Simulation summary

At the HSEsol level, a (110) slab of ordered HgSe₀.₅Te₀.₅ [I4̄2d] (film thickness 4.5 Å) shows a CBM depth below vacuum of 3.81 eV. At the HISS+SOC level, a (100) slab of AlAgO₂ [Pna2₁] (film thickness 8.0 Å) shows a CBM depth below vacuum of 3.71 eV. According to MS2, a sheet of orthorhombic GeS [Pnma] (N = 4 layers) has a CBM depth below vacuum of 3.60 eV. Experimentally, GeS (Pnma) has an electron affinity of 4.11 eV (photoemission ionisation energy minus band gap). At the DFT (PBEsol) level, a (010) slab of TaGaO₄ [Pna2₁] (film thickness 4.6 Å) shows a CBM depth below vacuum of 4.71 eV. According to r2SCAN+D3(BJ), a sheet of Mo2Se3Te [C2/m] (1 layer) (remark: doubtful) has a CBM depth below vacuum of 4.18 eV. According to r2SCAN+D3(BJ), the (10-10) surface of Al3PAs2 [P63mc] (6.9 Å film) has a CBM depth below vacuum of 3.74 eV. At the N12-SX level, a (112̄0) slab of ScKSe₂ [P3̄m1] (film thickness 13.7 Å) shows a CBM depth below vacuum of 2.34 eV. According to HSE03+SOC, a (112̄0) slab of Al₃GaN₃As [P3m1] (film thickness 8.2 Å) has a CBM depth below vacuum of 3.59 eV. According to DFT (r2SCAN), a (110) slab of zinc-blende BePo (film thickness 6.2 Å) has a CBM depth below vacuum of 3.83 eV. According to DFT (r2SCAN), the (010) surface of Al3BNP3 [Cm] (5.2 Å film) has a CBM depth below vacuum of 4.92 eV. According to DFT-LDA, a (100) slab of HfCu₂BaSe₄ [I222] (film thickness 12.6 Å) has a CBM depth below vacuum of 4.34 eV. According to hybrid DFT (HSE06), a neutral vacant C site in a sheet of CBiO₃ (supercell size: 40 atoms) (remark: doubtful) has a CBM depth below vacuum of 4.99 eV.